{"formula": "InGaAl2P4", "sg": "R3m, no. 160", "xc": "PET-OMAD-S (machine-learned potential)", "V/N [Å3/atom]": 21.5}
{"formula": "Ta2AsP", "sg": "P-6m2, no. 187", "xc": "SevenNet-l3i5 (machine-learned potential)", "V/N [Å3/atom]": 16.9}
{"formula": "CuFe2O4", "sg": "Fd-3m, no. 227", "xc": "MACE-MPA-0 (machine-learned potential)", "V/N [Å3/atom]": 11.2}
{"formula": "chalcopyrite MgSiAs2", "sg": "I-42d, no. 122", "xc": "r2SCAN+rVV10", "V/N [Å3/atom]": 23.2}
{"formula": "Zn6Se2STe3", "sg": "P31m", "xc": "Stillinger-Weber (force field)", "V/N [Å3/atom]": 25.2}
{"formula": "BaSrTiSnO6", "sg": "Pmmm, no. 47", "xc": "MACE-MPA-0 (machine-learned potential)", "V/N [Å3/atom]": 13.4}
{"formula": "α-AuTi3", "sg": "Pm-3m, no. 221", "xc": "GGA-PBE", "V/N [Å3/atom]": 16.9, "experiment": "volume 17.83 Å³/atom (diffraction)"}
{"formula": "TaNbSb2O10", "sg": "P1, no. 1", "xc": "MACE-MPA-0 (machine-learned potential)", "V/N [Å3/atom]": 12.3}
{"formula": "bcc Pb", "xc": "LDA", "V/N [Å3/atom]": 29.6, "experiment": "Pb (Fm-3m): volume 30.32 Å³/atom (diffraction)"}
{"formula": "Ca3Cu2O4Cl2", "sg": "I4/mmm", "xc": "GGA-PBE", "V/N [Å3/atom]": 14.9}
{"formula": "Pt8Si3Ge", "sg": "P4/mmm", "xc": "PET-OMAD-S (machine-learned potential)", "V/N [Å3/atom]": 15.6}
{"formula": "MgLuLi2", "sg": "Fm-3m", "xc": "GGA-PBE", "V/N [Å3/atom]": 21.9}
{"formula": "B4Ge", "sg": "Cm, no. 8", "xc": "GGA-PBEsol", "V/N [Å3/atom]": 9.9}
{"formula": "Pt6NiPdSi8", "sg": "Pm, no. 6", "xc": "GGA-PBEsol", "V/N [Å3/atom]": 14.5}
{"formula": "half-Heusler YPtBi", "xc": "r²SCAN", "V/N [Å3/atom]": 25.1}
{"formula": "AuCuAl4", "sg": "Cmme, no. 67", "xc": "PET-OMat-S (machine-learned potential)", "V/N [Å3/atom]": 16.4}
{"formula": "MoRu", "sg": "P-6m2", "xc": "PET-MAD-S 1.6 (machine-learned potential)", "V/N [Å3/atom]": 14.6}
{"formula": "In2SbAs", "sg": "P-4m2, no. 115", "xc": "r²SCAN", "V/N [Å3/atom]": 31.8}
{"formula": "Cs3Rb3Au2Ge8", "sg": "Pmm2, no. 25", "xc": "MACE-MPA-0 (machine-learned potential)", "V/N [Å3/atom]": 36.2}
{"formula": "MgCdZn4O6", "sg": "P3m1, no. 156", "xc": "SevenNet-0 (machine-learned potential)", "V/N [Å3/atom]": 13.1}
{"formula": "TlGaSeTe", "sg": "R3m, no. 160", "xc": "PBE+D3(BJ)", "V/N [Å3/atom]": 30.0}
{"formula": "Mo2WC3", "sg": "R32", "xc": "PET-MAD-S 1.6 (machine-learned potential)", "V/N [Å3/atom]": 10.4}
{"formula": "MnIrGe2", "sg": "P6/mmm, no. 191", "xc": "MACE-MPA-0 (machine-learned potential)", "V/N [Å3/atom]": 16.3}
{"formula": "MnFeNi2", "sg": "I-4m2", "xc": "GGA-PBE", "V/N [Å3/atom]": 11.8}